Calculated properties

Mg2ZnO3 [P-3m1] by GGA-PBE => mean atomic volume 9.8 Å3/atom
ZnO (zinc oxide) [P42/mnm] by vdW-DF-cx => mean atomic volume 12.6 Å3/atom; vs measured: ZnO (P63mc): volume 11.90 Å³/atom (298 K, diffraction)